{"formula": "Al2Sn2SeS3", "sg": "Fmm2, No. 42", "xc": "HSE", "mean atomic volume [Å3/atom]": 24.6}
{"formula": "HfTeH2", "sg": "R3m, No. 160", "xc": "HSE12s", "mean atomic volume [Å3/atom]": 13.5}
{"formula": "MgNa2SnS4", "sg": "I-4, No. 82", "xc": "HSE", "mean atomic volume [Å3/atom]": 26.0}
{"formula": "Mg2Zr2Cd", "sg": "I4/mmm, No. 139", "xc": "optB86b-vdW", "mean atomic volume [Å3/atom]": 21.6}
{"formula": "Ta3MoSi2", "sg": "Fmm2, No. 42", "xc": "r²SCAN", "mean atomic volume [Å3/atom]": 15.6}
{"formula": "half-Heusler HfRhBi", "xc": "r²SCAN", "mean atomic volume [Å3/atom]": 21.6}
{"formula": "rock-salt GaTe", "sg": "Fm-3m", "xc": "DFT-LDA", "mean atomic volume [Å3/atom]": 23.6, "experiment": "GaTe (C2/m): volume 29.94 Å³/atom (diffraction)"}
{"formula": "NaGaIn2Br6", "sg": "R-3, No. 148", "xc": "GGA-PBEsol", "mean atomic volume [Å3/atom]": 30.0}